Calculated properties

ScTi2Si2 (P4/mbm) by optB88-vdW => DOS near EF (about ±0.2 eV) 1.091 states/eV per atom
Mg6ZnO7 (R-3m) by PET-OMat-S (machine-learned potential) => bulk modulus 154 GPa
CdHgZn2Se4 (P3m1), +6.75% shear strain between [11-20] and [1-100] by r2SCAN+D3(BJ)+SOC => calculated band gap Eg 0.45 eV
ordered CdS0.25Se0.25Te0.5 (R3m), +1% isotropic strain within the (0001) plane by Stillinger-Weber (force field) => strain energy 1.780 meV/atom, average in-plane stress (σxx + σyy)/2 (tensile > 0) 0.943 GPa
BeMgSn2P4 (I-42m) by r2SCAN => heat of formation -0.34 eV per atom
LiO (lithium peroxide) (P4_2/mmc) by PBEsol => mean atomic volume 10.4 Å³/atom [measured: LiO (P63/mmc): volume 8.37 Å³/atom (diffraction)]
AgIn2SbTe2 (I-4m2) by rev-vdW-DF2 => lowest ω_opt(Γ) (< 0 if imaginary) 30.87 cm⁻¹
Cu3Au-type ZrPt3, -0.75% isotropic strain within the (001) plane by MS-B86bl => DOS near EF (about ±0.2 eV) 0.122 states/eV per atom, strain energy 2.250 meV/atom, average in-plane stress (σxx + σyy)/2 (tensile > 0) -3.018 GPa
Ta4NbW (C2/m), +1.6% isotropic strain within the (010) plane by r2SCAN => mean atomic volume 17.9 Å³/atom
Ba2Nb2O7 (C2/m) by DD-RSH-CAM => calculated Eg^dir 7.718 eV
YRu2Cu2C (P4/mmm) by r2SCAN+SOC => mean atomic volume 14.4 Å³/atom
HfVSi2O7 (C2), at 4.5 GPa by r2SCAN => lowest ω_opt(Γ) (< 0 if imaginary) 133.5 cm⁻¹
CdSiS3 (R-3) by HSE06+D3 (remark: doubtful: two programs disagree under rVV10) => unit-cell parameter c 17.50 Å
ordered SrSe0.75Te0.25 (I4/mmm), lattice fixed to that of Ba4Se3Te by ωB97X => calculated Eg^dir 7.096 eV
Y3Sc2InN6 (Cmmm) by r2SCAN => directionally averaged hole effective mass (harmonic mean) 0.365 m_e, shear modulus (VRH average) 127.7 GPa, E_VRH 309.4 GPa, Poisson's ratio (Hill) 0.211, isotropic aggregate VP 7.790 km/s
GaAlBP3 (P3m1) by PET-MAD-S 1.6 (machine-learned potential) => bulk modulus 98 GPa